{"compound": "La2ScTiO6", "space_group": "P4/mmm", "system": "at 6 GPa", "method": "DFT-r2SCAN", "total magnetic moment per atom [μB per atom]": 0.1}
{"compound": "GdNiHg2Ga2", "space_group": "Cmcm, No. 63", "method": "PBE+U", "total magnetic moment per atom [μB per atom]": 1.2}
{"compound": "PtCo3Si4", "space_group": "Amm2, No. 38", "system": "+1.5% biaxial strain in the (010) plane", "method": "DFT-PBE", "total magnetic moment per atom [μB per atom]": 0.2}
{"compound": "TiVO4", "space_group": "P21/c", "method": "WC", "total magnetic moment per atom [μB per atom]": 0.2}
{"compound": "GdRuGa3", "space_group": "Pm-3m, No. 221", "method": "PBE+U", "total magnetic moment per atom [μB per atom]": 0.5}
{"compound": "BaCrMnO4", "space_group": "Pmn21", "method": "PBE+U", "total magnetic moment per atom [μB per atom]": 0.0}
{"compound": "cesium hexafluoromanganate(IV)", "space_group": "Fm-3m, No. 225", "method": "DFT-HSE06", "total magnetic moment per atom [μB per atom]": 0.3}
{"compound": "MgMn2Se3", "space_group": "Cmcm, No. 63", "system": "-1.5% biaxial strain in the (001) plane", "method": "DFT-PBE", "total magnetic moment per atom [μB per atom]": 0.0}
{"compound": "La2Cu9Mn3As7", "space_group": "Pm, No. 6", "method": "DFT-PBE", "total magnetic moment per atom [μB per atom]": 0.2}
{"compound": "PtFe5", "space_group": "P-3m1, No. 164", "method": "DFT-PBEsol", "total magnetic moment per atom [μB per atom]": 2.2}
{"compound": "Mn2HgSn", "space_group": "Pmmm, No. 47", "method": "DFT-PBEsol", "remark": "not the ground state", "total magnetic moment per atom [μB per atom]": 1.7}
{"compound": "A-gadolinia", "system": "+2% biaxial strain in the (0001) plane, other dimensions held", "method": "DFT-PBEsol", "total magnetic moment per atom [μB per atom]": 2.8}
{"compound": "ordered CrAs0.5P3.5", "space_group": "Cc, No. 9", "method": "DFT-PBE", "total magnetic moment per atom [μB per atom]": 0.2}
{"compound": "Cr4PtC2P", "space_group": "Ibam, No. 72", "method": "DFT-PBE", "total magnetic moment per atom [μB per atom]": 0.0}
{"compound": "rutile iron(II) fluoride", "space_group": "P42/mnm, No. 136", "system": "+2% biaxial strain in the (001) plane, other dimensions held", "method": "PBE+D2", "total magnetic moment per atom [μB per atom]": 0.0, "experiment": "FeF2 (amorphous): saturation moment per atom = 1.3 μB (film, approximate; saturated at high field, below 21 K, magnetization)"}
{"compound": "cobalt(II) oxide", "space_group": "P42/mmc, No. 131", "method": "revPBE", "total magnetic moment per atom [μB per atom]": 0.3}
{"compound": "MnFePt3Ni3", "space_group": "P-4m2, No. 115", "method": "DFT-PBEsol", "total magnetic moment per atom [μB per atom]": 1.2}
{"compound": "B2 MgGd", "space_group": "Pm-3m", "method": "DFT-PBEsol", "total magnetic moment per atom [μB per atom]": 3.8, "experiment": "net moment = 2.5 μB/atom (roughly, the net moment of a canted state, at a low temperature, by magnetisation measurements)"}
{"compound": "O3-sodium chromite", "system": "-3% uniaxial strain along [1-100]", "method": "DFT-r2SCAN", "remark": "not the ground state", "total magnetic moment per atom [μB per atom]": 0.8}
{"compound": "ReFePt2", "space_group": "Pmmm, No. 47", "system": "on the lattice of MnFePt2", "method": "DFT-PBE", "total magnetic moment per atom [μB per atom]": 0.0}
{"compound": "Fe3PtPd", "space_group": "P4mm, No. 99", "system": "on the lattice of Fe3PtNi", "method": "DFT-PBE", "total magnetic moment per atom [μB per atom]": 1.6}
{"compound": "Heusler Co2MnGa", "space_group": "Fm-3m, No. 225", "method": "DFT (LDA)", "total magnetic moment per atom [μB per atom]": 1.0, "experiment": "saturation moment per atom = 1.018 μB (single crystal, 5 K, SQUID magnetometry)"}
{"compound": "MoCoNi", "space_group": "I4mm, No. 107", "system": "on the lattice of FeCoNi", "method": "DFT-PBEsol", "remark": "doubtful", "total magnetic moment per atom [μB per atom]": 0.1}
{"compound": "CoCu", "space_group": "P3m1, No. 156", "method": "DFT-PBE", "total magnetic moment per atom [μB per atom]": 0.8}